DFT (r2SCAN) gives tetragonal Pt₄Pd₃Ti (space group I4/mmm) a shear modulus G of 75 GPa and an E-modulus of 203 GPa.
DFT (PBEsol) predicts that orthorhombic GaNb₃ (space group Cmcm) has a shear modulus G of 68 GPa and an E-modulus of 180 GPa.
DFT (r2SCAN) predicts that orthorhombic In₂ZnAs₂Br₂ (space group Pmn2₁) has a crystal density of 4.67 g/cm^3, a decomposition energy (negative if stable) of 96 meV per atom and an energy of cohesion of 2.67 eV per atom.
r2SCAN+rVV10 with independent particles and HSE06's gap, where absorption reaches 1 per μm gives monoclinic In₈Te₁₂S₃ (space group C2/c) an absorption onset (α = 1 μm⁻¹) of 1.65 eV.
DFT (r2SCAN) predicts that hexagonal BaCsSb (space group P6̄2m) has a phononic thermal conductivity κ_ph parallel to the crystallographic a axis at 300 K from the BTE at the r2SCAN level of 0.67 W/m·K, a lattice thermal conductivity along the b axis at 300 K (BTE, r2SCAN) of 0.67 W/m·K, a c-axis κ_lat at 300 K from first-principles Boltzmann transport (r²SCAN) of 0.61 W/m·K, a phonon mean free path at 50% cumulative lattice thermal conductivity at 300 K (BTE, r2SCAN) of 12.8 nm, an average lattice thermal conductivity κ_L at 300 K without isotope scattering (Boltzmann transport equation, r2SCAN) of 0.65 W/m·K and a fractional four-phonon contribution to the inverse lifetime of heat-carrying phonons at 300 K from Boltzmann transport theory at the r2SCAN level of 9.0 %.
HSE06+D3 predicts that orthorhombic HgCuTeI (space group Pmma) has a magnetic moment per atom of 0.00 μB/atom.
DFT (r2SCAN) gives monoclinic V₂U₂C₃ (space group C2/m) a magnetic moment per atom of 0.00 μB/atom.
As measured, WO3 (yellow, P21/c) has a formation enthalpy of -200.8 kcal/mol (298 K). DFT (r2SCAN) gives monoclinic WO₃ (space group P2₁/c) a formation energy per atom of -2.31 eV per atom.
DFT (r2SCAN) gives monoclinic Pt₈Y₈O₂₇ (space group Cm) a shear modulus G of 96 GPa and an E-modulus of 248 GPa.
DFT (r2SCAN) predicts that the cubic CrBe₃N₄(111) surface (space group P4̄3m) (no spin) has a γ_surf of 1.64 J/m^2.
Experimentally, TaAlO4 (C2/m) has a thermal conductivity of 3.9 W/(m K) (polycrystal, 94.5% dense, 298 K, laser flash with DSC heat capacity). DFT (r2SCAN) gives tetragonal TaAlO₄ (space group I4₁md) (temperature: 300) a lattice contribution to the thermal conductivity at 300 K, maximized over direction (Boltzmann equation, r2SCAN functional) of 11.02 W/m·K, an average lattice thermal conductivity κ_L at 300 K without isotope scattering (Boltzmann transport equation, r2SCAN) of 10.88 W/m·K, a fractional four-phonon contribution to the inverse lifetime of heat-carrying phonons at 300 K from Boltzmann transport theory at the r2SCAN level of 4.9 %, a phonon mean free path at 50% cumulative lattice thermal conductivity at 300 K (BTE, r2SCAN) of 38.0 nm, a phononic thermal conductivity κ_ph parallel to the crystallographic a axis at 300 K from the BTE at the r2SCAN level of 11.02 W/m·K and a lattice thermal conductivity along the b axis at 300 K (BTE, r2SCAN) of 11.02 W/m·K.
DFT (r2SCAN) predicts that rhombohedral Pb₃Sb₄O₉ (space group R3) has a formation energy per atom of -1.27 eV per atom.
DFT (r2SCAN) gives Cd3Sn (space group R-3m) a cell volume per atom of 23.4 A^3/atom.
Meep, on r2SCAN+rVV10 with the gap of HSE06 gives tetragonal SnMg₂Te₄ (space group I4̄) an extinction ratio of the wire grid at 248 nm of 46.9 dB and an optical transmission through the wire-grid polarizer (WGP) at 248 nm of 40 %.
r2SCAN+U+rVV10 gives orthorhombic WCl₂F (space group Cmcm) a calculated E_g (direct) of 3.97 eV.
an optimally tuned hybrid (PBE-based) gives chalcopyrite InGaP2 (space group I-42d) a tuned SR EXX fraction of 22.3 % and a spatial spread of the Wannier orbital on which the hybrid functional is tuned of 3.78 Å².